* elpasolite Cs2KInF6 in Fm-3m, cubic: r2SCAN, of the electrons alone, at long wavelengths optical refractive index 1.479, linear birefringence 0.000
* trigonal NaCuCdS2 in P3m1, trigonal: r2SCAN, of the electrons alone optical refractive index 2.467, linear birefringence 0.375
* tetragonal LiLa2CuO4 in P4/mmm, tetragonal: r2SCAN, of the electrons alone, at long wavelengths optical refractive index 2.281, linear birefringence 0.056
* KVOF4 in Pna21: r2SCAN, of the electrons alone, at long wavelengths optical refractive index 1.507, linear birefringence 0.028
* rhombohedral RbScO2 in R-3m, rhombohedral: r2SCAN, of the electrons alone, at long wavelengths optical refractive index 1.935, linear birefringence 0.128
* β-Na2S2 in P63/mmc: r2SCAN, of the electrons alone, at long wavelengths optical refractive index 1.932, linear birefringence 0.364
* beta-BBO (BaB2O4): r2SCAN, of the electrons alone, at long wavelengths optical refractive index 1.640, linear birefringence 0.117; vs observed: refractive index 1.67 (single crystal), size of the birefringence 0.11 (β, single crystal, approximate)
* orthorhombic Cs2Ni3S4 in Fmmm, orthorhombic: r2SCAN, of the electrons alone, at long wavelengths optical refractive index 2.470, linear birefringence 0.686
* orthorhombic PtSnSe in Pca21, orthorhombic: r2SCAN, of the electrons alone, at long wavelengths optical refractive index 4.525, linear birefringence 0.082
* Ca3Si2O7 in P21/c: r2SCAN, of the electrons alone, at long wavelengths optical refractive index 1.674, linear birefringence 0.008; vs observed: refractive index 1.644 (rankinite, at 589 nm, biaxial crystal), size of the birefringence 0.009 (rankinite, single crystal, at 589 nm)
* hexagonal Li2O2 in P63/mmc, hexagonal: r2SCAN, of the electrons alone, at long wavelengths optical refractive index 1.696, linear birefringence 0.303
* tetragonal ScTiNbO6 in P42nm, tetragonal: r2SCAN, of the electrons alone, at long wavelengths optical refractive index 2.419, linear birefringence 0.139
* LiTlO2 in I41/amd: r2SCAN, of the electrons alone optical refractive index 2.436, linear birefringence 0.156
* orthorhombic KCa4(BO3)3 in Amm2, orthorhombic: r2SCAN, of the electrons alone, at long wavelengths optical refractive index 1.729, linear birefringence 0.079
* tetragonal RbTlI3Br in I4mm, tetragonal: r2SCAN, of the electrons alone optical refractive index 2.155
* alpha-NaAlO2: r2SCAN, of the electrons alone, at long wavelengths optical refractive index 1.669, linear birefringence 0.056; vs observed: NaAlO2 (Pna21): refractive index 1.566 (at 589 nm)
* bütschliite K2Ca(CO3)2: HSE06, of the electrons alone, at long wavelengths optical refractive index 1.538, linear birefringence 0.147; vs observed: refractive index 1.605 (at 589 nm, in the basal plane)
* triclinic ScSiO2(PO4) in P1, triclinic: r2SCAN, of the electrons alone, at long wavelengths optical refractive index 1.595, linear birefringence 0.085
* Tl2CuIn3S6 in R3m: r2SCAN, of the electrons alone, at long wavelengths optical refractive index 3.117, linear birefringence 0.196
* orthorhombic NaLiPdSe2 in Cmc21, orthorhombic: r2SCAN, of the electrons alone, at long wavelengths optical refractive index 2.791
* tetragonal Ta9O21(PO4) in P4/n, tetragonal: r2SCAN, of the electrons alone, at long wavelengths optical refractive index 2.114, linear birefringence 0.031
* monoclinic RhSbAs in P21/c, monoclinic: r2SCAN, of the electrons alone, at long wavelengths optical refractive index 5.093, linear birefringence 0.551
* ZrOS in P213: r2SCAN, of the electrons alone, at long wavelengths optical refractive index 2.649, linear birefringence 0.000
* tetragonal Zr3SiO8 in I-42m, tetragonal: r2SCAN, of the electrons alone, at long wavelengths optical refractive index 2.150, linear birefringence 0.069
* monoclinic LiBO2 in C2, monoclinic: r2SCAN, of the electrons alone, at long wavelengths optical refractive index 1.652, linear birefringence 0.024
* triclinic AlB2P3O12 in P1, triclinic: r2SCAN, of the electrons alone, at long wavelengths optical refractive index 1.469, linear birefringence 0.040
* trigonal KY(CO3)2 in P312, trigonal: r2SCAN, of the electrons alone, at long wavelengths optical refractive index 1.589, linear birefringence 0.171
* K2NiF4-type Ca2GeO4: r2SCAN, of the electrons alone, at long wavelengths optical refractive index 1.917, linear birefringence 0.019
* fergusonite LuNbO4 in C2/c, monoclinic: r2SCAN, of the electrons alone, at long wavelengths optical refractive index 2.150, linear birefringence 0.123
* CdHf(CN2)3 in P-6c2: r2SCAN, of the electrons alone, at long wavelengths optical refractive index 1.986, linear birefringence 0.811
* monoclinic Li4BN2(N3) in C2/m, monoclinic: r2SCAN, of the electrons alone, at long wavelengths optical refractive index 1.728, linear birefringence 0.428
* arsenopyrite-type FeSbS: r2SCAN, of the electrons alone optical refractive index 4.780, linear birefringence 0.082